Computed values

We ran DFT (PBE) on MgCdZnS₂O [#36] and found that its electron effective mass m* is 0.19 m0. We ran DFT (PBE) on the (101) face of tetragonal hafnium dioxide (11.9 Å thick film) and found that its computed lowest direct band-gap energy E_dir is 4.397 eV. When bulk HfO2 (monoclinic, P21/c) is measured, the smallest direct gap is 5.61 eV (powder, 300 K, diffuse reflectance). We ran Stillinger-Weber (force field) on CdHg₂Zn₂Te₅ [#44] and found that its polycrystalline transverse sound velocity is 1.639 km s⁻¹ and its Debye temperature from elastic constants is 173.3 K. We ran DFT (r2SCAN) on a C atom occupying a P lattice site (site 3 of 5) in GaAl₄P₅ [#8] (1/15 substitution) (remark: doubtful: it includes the strain energy of another functional's geometry) and found that its substitution energy is 2.79 eV. We ran DFT (PBEsol) on Cd₃ZnS₂Te₂ [#35] and found that its V/N is 27.6 Å3/atom. When the (100) face of KGaF₄ (potassium tetrafluorogallate) [#119] (7.4 Å thick film) is calculated with DFT (LDA) (remark: doubtful: it includes the strain energy of another functional's geometry), the specific surface energy is 0.12 J m-2. When PbSnO₂ [#129] is calculated with revPBE+D3(BJ), the computed bandgap is 0.41 eV. When a neutral Te vacancy (3-fold site) in GeSb2Se2Te2 [R3m] (28-atom cell, from the pure elements) is calculated with SevenNet-l3i5 (machine-learned potential) (remark: doubtful: it includes the strain energy of another functional's geometry), the ΔEf is 1.05 eV. When an Al atom occupying a Ge lattice site (site 2 of 2) in a sheet of GeAsSe (1/8 substitution) is calculated with DFT (LDA) (remark: doubtful: it includes the strain energy of another functional's geometry), the substitution energy is -0.09 eV. We ran PET-OMat-S (machine-learned potential) on LiSrAl₃P₄ [#215] and found that its formation energy is -0.58 eV per atom. When CaSeO4 [I41/a] is calculated with DFT (r2SCAN), the computed largest energy gap near the Fermi level is 4.468 eV and the computed HOMO-LUMO gap is 4.468 eV. When AlGaMgO₄ [#74] is calculated with DFT (PBE), the computed bandgap is 4.07 eV.